| Compound | Symmetry | Case | experimental value | Functional | Remark | Result |
|---|---|---|---|---|---|---|
| Mg₂Rh | Cmcm | (001)-oriented surface, 13.4 Å film | - | WC | doubtful: it includes the strain energy of another functional's geometry | surface energy 1.0 J/m² |
| Ti₆In₂N | Fm3̄m | (111)-oriented surface, 4.8 Å film | - | DFT (PBEsol) | - | density of states within about 0.2 eV of the Fermi level 1.795 states/eV per atom |
| CoVO₄ | C2/m | (100)-oriented surface, 5.5 Å film | - | HSE06 hybrid DFT | - | surface energy 0.7 J/m² |
| La₆RuIr₂Rh | R3 | - | - | optB88-vdW | - | density of states within about 0.4 eV of the Fermi level 0.559 states/eV per atom |
| VWC₂ | P4/mmm | - | - | r2SCAN meta-GGA | - | density of states within about 0.4 eV of the Fermi level 0.550 states/eV per atom |
| TiW4Si10 | I4/mmm | - | - | r2SCAN+SOC | - | formation energy -0.3 eV per atom |
| CsO₃Br | R3m | - | - | DFT (PBEsol) | - | computed smallest direct gap 4.012 eV |
| BaPb2C2O6F2 | R-3m | - | a = 5.186, c = 23.488 Å (293 K, diffraction) | r2SCAN+rVV10 | - | lattice constant a 5.149 Å; lattice constant c 23.16 Å; density 6.649 g/cm³; mean distance to the nearest neighbour 1.690 Å; mean spacing of the layers 7.719 Å |
| CaPdAgZn | R3m | (11-20) surface, 8.8 Å film | - | DFT (PBEsol) | - | density of states within about 0.2 eV of the Fermi level 0.449 states/eV per atom |
| Ge₃Si | P2₁/m | - | - | DFT (PBEsol) | - | volume 22 Å³ per atom |
| Mg₂Zn₃Se₂Te₃ | R3m | (112̄0)-oriented surface, 4.3 Å film | - | HSE06 hybrid DFT | - | electron affinity 3.0 eV |
| Cs₂CdNiF₆ | Fm3̄m | - | - | DFT (PBEsol) | not the ground state | formation energy -2.3 eV per atom |
| LaTlSSe | R3m | (112̄0)-oriented surface, 10.7 Å film | - | HSE06 hybrid DFT | - | computed smallest direct gap 2.352 eV |
| LiO | P4₂/mnm | K_Li, 1 in 16 | - | r2SCAN meta-GGA | doubtful: the cell isn't fully relaxed | substitution energy 1.6 eV |
| Ag7Au2 | C2/m | - | - | PET-OMat-S (machine-learned potential) | - | formation energy 0.0 eV per atom |
| TiVW | P4/nmm | (100) surface, 6.2 Å film | - | r2SCAN meta-GGA | - | computed band gap 0.0 eV |